DFT results

ScGe2SbTe5 (P3m1, trigonal), under biaxial strain of +0.75% in the (0001) plane by GLLB-SC → electron band mass 0.64 m_0
B1 lithium hydride, under biaxial strain of -2% in the (001) plane by DFT-PBEsol (remark: without LO-TO splitting) → maximum zone-center phonon frequency (no LO-TO splitting) 710 cm⁻¹ [measured: unstrained LiH (Fm-3m): highest zone-centre phonon 592.4 cm⁻¹]
CaLa2TiO6 (P21/c, monoclinic), -1.5% [010] uniaxial strain by DFT (LDA) → calculated electronic band gap 3.35 eV
cubic SrTiO3 (Pm-3m) by rev-vdW-DF2 (remark: without LO-TO splitting) → maximum zone-center phonon frequency (no LO-TO splitting) 508 cm⁻¹ [measured: highest zone-centre phonon 544 cm⁻¹ (cubic perovskite, single crystal, 300 K, infrared ellipsometry)]
Al3As2Sb (I-4m2) by AM05 → stiffness matrix element C13 47.12 GPa, stiffness matrix element C33 94.40 GPa, stiffness matrix element C44 44.75 GPa, Poisson's ratio (Voigt–Reuss–Hill average) 0.265, empirically estimated Vickers hardness 5.346 GPa, longitudinal wave speed cL in a polycrystal 5.328 km s⁻¹
Nb3VC2 (P3m1, trigonal) by DFT-PBE → formation energy from the elements -0.50 eV atom⁻¹
CaCu5-type YCu5, under biaxial strain of -1.5% in the (0001) plane by DFT (r2SCAN) → atomic volume 14.3 Å³ per atom [measured: unstrained YCu5 (P6/mmm): volume 14.76 Å³/atom (diffraction)]
BaCaSn2O6 (P4/mmm, tetragonal) by DFT-PBE (remark: without LO-TO splitting) → maximum zone-center phonon frequency (no LO-TO splitting) 741 cm⁻¹
SiGe (R3m), +1% biaxial strain in the (11-20) plane by hybrid DFT (HSE06) → calculated smallest valence-to-conduction band gap at the same k-point 1.332 eV
GeTiO3 (Amm2), at 8 GPa by DFT-PBE → lattice parameter along the a axis 3.752 Å, unit cell dimension b 5.479 Å, c-axis lattice parameter 5.695 Å, density ρ 4.780 g/cm3, avg. NN distance rNN 1.861 Å, shortest center-to-vertex distance in the Ge coordination polyhedron 1.938 Å
BaCaPd4Sb4 (I4/mmm, tetragonal) by PET-OMAD-S (machine-learned potential) → stiffness matrix element C44 17.58 GPa, Poisson's ratio (Voigt–Reuss–Hill average) 0.342, longitudinal wave speed cL in a polycrystal 3.674 km s⁻¹, transverse sound velocity vt of the polycrystalline aggregate 1.801 km s⁻¹, Debye characteristic temperature from elastic data 210.4 K
L21 CrMn2Al by DFT-PBEsol (remark: doubtful) → D(E) averaged from about 0.2 eV below to about 0.2 eV above EF 0.667 states/eV per atom, mean Fermi velocity ⟨vF⟩ 2.558 10⁵ m/s, near-EF spin polarization -73.23 %, maximum atom-resolved spin moment 0.893 μ_B
BaNdFe2O5 (Pmma, orthorhombic) by PBE+U → lattice parameter along the a axis 8.198 Å, unit cell dimension b 3.956 Å, c-axis lattice parameter 7.754 Å
BaCd2P2 (P-3m1, trigonal), under biaxial strain of -0.8% in the (0001) plane by DFT-PBE → lattice parameter along the a axis 4.415 Å, c-axis lattice parameter 7.640 Å, density ρ 5.460 g/cm3, avg. NN distance rNN 2.788 Å, shortest center-to-vertex distance in the Ba coordination polyhedron 3.256 Å, longest Ba bond length in the first coordination shell 3.256 Å [measured: unstrained BaCd2P2 (P-3m1): a = 4.402 Å (powder, Guinier X-ray diffraction)]
InGa3SeS3 (P3m1), -1% uniaxial strain along [0001] by PBE+D3(BJ) → lowest ω_opt(Γ) (< 0 if imaginary) 22.82 cm⁻¹
SiCu3 (Pm-3m) by DFT-PBE → lowest ω_opt(Γ) (< 0 if imaginary) 130.3 cm⁻¹
33R-SiC (R3m) by PET-OMat-S (machine-learned potential) → formation energy from the elements -0.26 eV atom⁻¹ [measured: SiC (β, F-43m): formation enthalpy -65.27 kJ/mol (298.15 K)]
Sc2Mg (P63/mmc) by DFT (LDA) (remark: doubtful: it includes the strain energy of another functional's geometry) → formation energy from the elements 0.09 eV atom⁻¹
Ag2Cu2SeTe (P4mm, tetragonal) by PET-OMAD-S (machine-learned potential) → lowest ω_opt(Γ) (< 0 if imaginary) 31.07 cm⁻¹
BFN (Ba2FeNbO6) (P4/mmm, tetragonal), shear strain of +2.4% between the [100] and [001] directions by DFT-PBE → avg. NN distance rNN 2.151 Å, shortest center-to-vertex distance in the O coordination polyhedron 1.972 Å, longest O bond length in the first coordination shell 2.016 Å
zinc metasilicate (ZnSiO3) (Ibam, orthorhombic), +1% [010] uniaxial strain, lateral dimensions fixed by SevenNet-0 (machine-learned potential) (remark: doubtful) → strain energy 0.532 meV per atom, uniaxial stress (+ tensile, − compressive) 1.211 GPa
ordered W0.25Mo0.75N (P-6m2, hexagonal), under biaxial strain of -1.5% in the (0001) plane by DFT-PBE → lattice parameter along the a axis 2.818 Å, c-axis lattice parameter 11.54 Å, density ρ 11.04 g/cm3, avg. NN distance rNN 2.148 Å, shortest center-to-vertex distance in the N coordination polyhedron 2.125 Å, longest N bond length in the first coordination shell 2.244 Å
Sr2BN2Br (R-3m, rhombohedral), under biaxial strain of -3% in the (0001) plane by revPBE+D3(BJ) → strain energy 11.55 meV per atom, half-trace of the in-plane stress tensor (compression negative) -2.968 GPa
Si3As4 (P31c), -3.6% biaxial strain in the (0001) plane, other dimensions held by PET-MAD-S 1.6+D3(BJ) (machine-learned potential) → strain energy 24.97 meV per atom, half-trace of the in-plane stress tensor (compression negative) -5.128 GPa
Ta4NiAl11 (C222, orthorhombic), +2% (001) biaxial strain, out-of-plane dimension fixed by DFT (LDA) → D(E) averaged from about 0.4 eV below to about 0.4 eV above EF 0.389 states/eV per atom, strain energy 13.61 meV per atom, half-trace of the in-plane stress tensor (compression negative) 6.989 GPa
Al2ScN3 (P3m1, trigonal) by DFT (r2SCAN) → calculated smallest valence-to-conduction band gap at the same k-point 3.344 eV
HfMoN2 (P-3m1, trigonal), under biaxial strain of +1% in the (11-20) plane by DFT-PBE (remark: doubtful) → mean Fermi velocity ⟨vF⟩ 3.363 10⁵ m/s
BaSr2Nb3O9 (P4/mmm), -2.25% biaxial strain in the (001) plane by rev-vdW-DF2 → atomic volume 13.2 Å³ per atom
ordered MoS0.5Se1.5, sheet, uniaxially strained by -3% along a shortest lattice vector by DFT-PBE (remark: doubtful) → conduction band minimum below the vacuum level 3.70 eV
ordered Cd0.5Zn0.5Se (P-4m2, tetragonal) by PET-OMAD-S (machine-learned potential) → atomic volume 25.1 Å³ per atom
elemental antimony (Sb) (Fm-3m, cubic) by revPBE → D(E) averaged from about 0.2 eV below to about 0.2 eV above EF 0.729 states/eV per atom, mean Fermi velocity ⟨vF⟩ 13.30 10⁵ m/s
brookite (titania) by DFT-PBE → atomic volume 11.0 Å³ per atom [measured: volume 10.72 Å³/atom (diffraction)]